Computed values

Task: estimate the DFT-r2SCAN result for In3BP2As2 (Pmm2) (remark: without LO-TO splitting).
Answer: highest zone-center phonon frequency 585 cm⁻¹

Task: estimate the MACE-MPA-0 (machine-learned potential) result for ordered TaSi0.5Ge0.5 (Pmmm) (remark: without LO-TO splitting).
Answer: highest zone-center phonon frequency 312 cm⁻¹

Task: estimate the PET-OMat-S (machine-learned potential) result for NiZrSi4 (R-3m) (remark: without LO-TO splitting).
Answer: highest zone-center phonon frequency 396 cm⁻¹

Q: What does MACE-MPA-0 (machine-learned potential) give for AlCdCuO3 (P3m1) (remark: without LO-TO splitting)?
A: The highest zone-center phonon frequency is 566 cm⁻¹.

Task: estimate the PET-OMat-S (machine-learned potential) result for ordered ZnS0.5Se0.5 (P3m1) (+1.5% strain applied along the [11-20] axis) (remark: without LO-TO splitting).
Answer: highest zone-center phonon frequency 282 cm⁻¹

Q: What does PET-MAD-S 1.6+D3(BJ) (machine-learned potential) give for HfSSe (C2/m) (remark: without LO-TO splitting)?
A: The highest zone-center phonon frequency is 306 cm⁻¹.

Q: What does DFT-PBEsol give for MoSiC2 (P3m1) (remark: without LO-TO splitting)?
A: The highest zone-center phonon frequency is 777 cm⁻¹.

Task: estimate the SevenNet-0 (machine-learned potential) result for TiMg2SiO6 (R3) (remark: without LO-TO splitting).
Answer: highest zone-center phonon frequency 715 cm⁻¹

Q: What does DFT-r2SCAN give for KCrO2 (R-3m) (remark: not the ground state; without LO-TO splitting)?
A: The highest zone-center phonon frequency is 561 cm⁻¹.

Task: estimate the DFT-PBEsol result for rocksalt hafnium(III) nitride ((001) biaxial strain, ε = +1.2%) (remark: without LO-TO splitting).
Answer: highest zone-center phonon frequency 523 cm⁻¹

Q: What does PET-OMat-S (machine-learned potential) give for SnCdSTe (R3m) (remark: without LO-TO splitting)?
A: The highest zone-center phonon frequency is 180 cm⁻¹.

Task: estimate the DFT-PBEsol result for GaAlPSb (Pmm2) (remark: without LO-TO splitting).
Answer: highest zone-center phonon frequency 396 cm⁻¹

Q: What does PBE+D3(BJ) give for zincblende aluminium arsenide (F-43m) (at p = 2 GPa) (remark: without LO-TO splitting)?
A: The highest zone-center phonon frequency is 371 cm⁻¹.
Experiment gives AlAs (zinc blende, F-43m) at ambient pressure a highest zone-centre phonon of 363 cm⁻¹ (Raman).

Task: estimate the DFT-PBEsol result for titanium(IV) oxide (Pnma) (+1.5% [100]/[010] shear strain) (remark: without LO-TO splitting).
Answer: highest zone-center phonon frequency 1007 cm⁻¹
Experimentally, unstrained TiO2 (rutile, P42/mnm) has a highest zone-centre phonon of 826 cm⁻¹ (single crystal, B2g mode).

Q: What does MACE-MPA-0 (machine-learned potential) give for LiNa2KO2 (I4mm) (remark: without LO-TO splitting)?
A: The highest zone-center phonon frequency is 839 cm⁻¹.

Task: estimate the MACE-MPA-0 (machine-learned potential) result for Ta2FeCuO7 (C2) (remark: without LO-TO splitting).
Answer: highest zone-center phonon frequency 812 cm⁻¹

Q: What does WC give for antifluorite dilithium oxide (remark: without LO-TO splitting)?
A: The highest zone-center phonon frequency is 530 cm⁻¹.
Experiment gives it a highest zone-centre phonon of 520 cm⁻¹ (antifluorite, powder, Raman spectroscopy).

Q: What does DFT (LDA) give for AlB3N2P2 (P-6m2) (remark: without LO-TO splitting)?
A: The highest zone-center phonon frequency is 1170 cm⁻¹.

Task: estimate the MACE-MPA-0 (machine-learned potential) result for HfZn2GeO6 (R3) (remark: without LO-TO splitting).
Answer: highest zone-center phonon frequency 709 cm⁻¹

Task: estimate the r2SCAN+rVV10 result for ZnGe2HfO5 (P3m1) (remark: without LO-TO splitting).
Answer: highest zone-center phonon frequency 603 cm⁻¹

Task: estimate the DFT (LDA) result for aluminum monophosphide (F-43m) (in the AlAs lattice) (remark: without LO-TO splitting).
Answer: highest zone-center phonon frequency 385 cm⁻¹
When unstrained AlP (zincblende, F-43m) is measured, the zone-centre TO phonon is 439.4 cm⁻¹ (single crystal).

Q: What does DFT-PBEsol give for magnesium metasilicate (R3c) (remark: without LO-TO splitting)?
A: The highest zone-center phonon frequency is 831 cm⁻¹.
As measured, MgSiO3 (R-3) has a highest zone-centre phonon of 802 cm⁻¹ (powder, 293 K, Raman spectroscopy).

Q: What does DFT-PBE give for LiCaMg2 (P4/mmm) (+3.6% biaxial strain in the (001) plane, other dimensions held) (remark: without LO-TO splitting)?
A: The highest zone-center phonon frequency is 270 cm⁻¹.

Q: What does MACE-MPA-0 (machine-learned potential) give for Bi4Au2YLu (P4mm) (remark: without LO-TO splitting)?
A: The highest zone-center phonon frequency is 118 cm⁻¹.

Q: What does DFT-PBE give for TaPbO3 (Pm-3m) (remark: without LO-TO splitting)?
A: The highest zone-center phonon frequency is 523 cm⁻¹.

Task: estimate the DFT-r2SCAN result for cobalt blue (CoAl2O4) (remark: without LO-TO splitting).
Answer: highest zone-center phonon frequency 783 cm⁻¹
As measured, CoAl2O4 (Fd-3m) has a highest zone-centre phonon of 751 cm⁻¹ (powder, Raman).

Task: estimate the DFT-PBE result for Al2AsSb (R3m) (+2.4% biaxial strain in the (10-10) plane, other dimensions held) (remark: without LO-TO splitting).
Answer: highest zone-center phonon frequency 322 cm⁻¹

Q: What does PET-OMAD-S (machine-learned potential) give for K2GaBO4 (F-43m) (at 7.5 GPa) (remark: without LO-TO splitting)?
A: The highest zone-center phonon frequency is 1099 cm⁻¹.

Q: What does MACE-MPA-0 (machine-learned potential) give for ordered Si0.5Ge0.25Sn0.25 (P-4m2) (-3% strain applied along the [001] axis) (remark: without LO-TO splitting)?
A: The highest zone-center phonon frequency is 318 cm⁻¹.

Task: estimate the MACE-MPA-0 (machine-learned potential) result for Sn2Zr3Pb5O15 (R3m) (remark: without LO-TO splitting).
Answer: highest zone-center phonon frequency 741 cm⁻¹

Q: What does DFT-PBEsol give for magnesium monosulfide (P63mc) (at p = 3 GPa) (remark: without LO-TO splitting)?
A: The highest zone-center phonon frequency is 437 cm⁻¹.
In the lab, MgS (Fm-3m) at ambient pressure shows a highest zone-centre phonon of 240 cm⁻¹ (infrared spectroscopy).

Q: What does SevenNet-0 (machine-learned potential) give for Sr2BiNbO6 (P4/mmm) (remark: without LO-TO splitting)?
A: The highest zone-center phonon frequency is 699 cm⁻¹.